Simulation summary

| formula | symmetry | system | functional | remark | result | experimental value |
|---|---|---|---|---|---|---|
| Li10SiP2Se12 | P42mc | +0.5% uniaxial strain along [100] | HSE06 | - | calculated E_g^dir 2.569 eV; energy difference ΔE with respect to the unstrained lattice 0.045 meV atom⁻¹; uniaxial stress (tension positive) 0.125 GPa | - |
| CdCl₆CsGa | P312 | - | r²SCAN0 | - | calculated E_g^dir 6.132 eV | - |
| Pb₅S₅Se₂Zn₂ | Cm | - | HSE06 | - | calculated E_g^dir 1.750 eV | - |
| O₃S | P2₁/c | +3% (001) biaxial strain | DD-RSH-CAM | - | calculated E_g^dir 10.76 eV; median optical transition energy 16.82 eV | - |
| CuN₂P | I4̄2d | +1.6% (100) biaxial strain | GW (G₀W₀@HSE06) | - | calculated E_g^dir 3.713 eV | - |
| C₂₈H₂₆N₄S₄ | P1̄ | at a pressure of 3 GPa | HSE06+D3(BJ) | doubtful: the cell isn't fully relaxed | calculated E_g^dir 1.176 eV | - |
| CNNaO | R3m | - | vdW-DF-cx | - | calculated E_g^dir 4.777 eV | - |
| Ag₃KRb₂Sb₂ | R3̄m | -2% (101̄0) biaxial strain | r²SCAN | - | calculated E_g^dir 1.555 eV | - |
| chalcopyrite CuAlS2 | I-42d | - | r²SCAN | - | calculated E_g^dir 2.275 eV | band gap = 3.49 eV (chalcopyrite, direct) |
| COS | R3m | - | r²SCAN+D3(BJ) | - | calculated E_g^dir 5.251 eV | - |
| CaMgP₄Si₂ | I4̄ | - | HSE06 | - | calculated E_g^dir 2.018 eV; orientationally averaged effective hole mass (harmonic average) 0.463 m₀ | - |
| tetragonal CaO₃Ti | I4/mcm | under uniaxial strain of +0.75% in the [110] direction | evGW0@r²SCAN | - | calculated E_g^dir 4.414 eV | unstrained CaO3Ti (orthorhombic perovskite, Pnma): smallest direct gap = 3.5 eV (Gamma-Gamma, approximate) |
| Ga₄S₃Te | Pm | +1.12% [100]/[010] shear strain | r²SCAN+D3(BJ) | - | calculated E_g^dir 1.458 eV | - |
| GeInTe₃ | P3̄1m | +1% (0001) biaxial strain, out-of-plane dimension fixed | N12-SX | - | calculated E_g^dir 1.270 eV | - |
| K2LiAg3V2O8 | P-4 | +2% biaxial strain in the (001) plane, other dimensions held | GW (G₀W₀@r²SCAN) | - | calculated E_g^dir 3.372 eV | - |
| O₆Sc₃Y | R3̄ | - | HSE06 | - | calculated E_g^dir 5.951 eV | - |
| scheelite O₄SrW | I4₁/a | under uniaxial strain of +1.5% in the [110] direction | HSE06 | - | calculated E_g^dir 6.054 eV; energy difference ΔE with respect to the unstrained lattice 0.870 meV atom⁻¹; uniaxial stress (tension positive) 1.339 GPa | - |
| S₄SeSr₆Te | C2/m | at a pressure of 2 GPa | r²SCAN | - | calculated E_g^dir 2.798 eV | - |
| MgO₆TaV | Cm | - | B3PW91 | - | calculated E_g^dir 4.324 eV | - |
| alpha-quartz O₂Si | P3₂21 | +3% [0001]/[112̄0] shear strain | HSE06 | - | calculated E_g^dir 7.993 eV; orientationally averaged effective hole mass (harmonic average) 2.767 m₀; energy difference ΔE with respect to the unstrained lattice 1.940 meV atom⁻¹; shear stress component 1.602 GPa | unstrained O2Si (P42/mnm): optical gap = 8.75 eV (single crystal, 290 K, optical absorption threshold) |
| ε-FeSi | P2₁3 | at a pressure of 12 GPa | GGA-PBEsol | doubtful: the gap is so narrow that the bands may be crossed or inverted | calculated E_g^dir 0.150 eV | FeSi (P213) at ambient pressure: smallest direct gap = 0.08 eV (single crystal, 4.2 K, infrared reflectivity and THz spectroscopy) |
| BaTa2Se2S4 | Cm | at 2 GPa | GW (G₀W₀@PBEsol) | - | calculated E_g^dir 1.951 eV | - |
| GaI₄In₂Na | P2/m | - | MN15 | - | calculated E_g^dir 2.721 eV | - |
| Bi2WO6 | Aea2 | - | r²SCANh | - | calculated E_g^dir 3.433 eV | - |
| CdI2-type S₂Si | P3̄m1 | +4.5% [0001]/[112̄0] shear strain | rMS-RPBEl | - | calculated E_g^dir 2.344 eV | - |
| C₄Si₃Ti | Amm2 | - | HSE06 | - | calculated E_g^dir 2.555 eV | - |
| C₂₆H₁₀F₄S₄ | P2₁/c | at a pressure of 0.5 GPa | HSE06+D3(BJ) | - | calculated E_g^dir 2.804 eV; orientationally averaged effective hole mass (harmonic average) 4.774 m₀ | - |
| C₂N₂ | Pbca | - | HSE06+D3 | - | calculated E_g^dir 6.264 eV | - |
| Sb2S3 | - | sheet, +1.6% uniaxial strain along a shortest lattice vector, other dimensions held | GGA-PBEsol | - | calculated E_g^dir 1.164 eV | - |
| pyrite-type O₂Sn | Pa3̄ | +3.38% [110]/[001] shear strain | HSE12s | - | calculated E_g^dir 3.072 eV | unstrained O2Sn (rutile, P42/mnm): band gap = 3.8 eV (powder, UV-vis-NIR diffuse reflectance) |
| C₆H₈B₂Te₄ | P1̄ | at a pressure of 1 GPa | LDA | - | calculated E_g^dir 1.292 eV | - |
| 2H beta-CCuNS | - | under uniaxial strain of -1.5% in the [112̄0] direction | r²SCAN | - | calculated E_g^dir 2.708 eV | CCuNS (rhombohedral beta-CCuNS, R3m): smallest direct gap = 3.84 eV (film, UV-vis absorption) |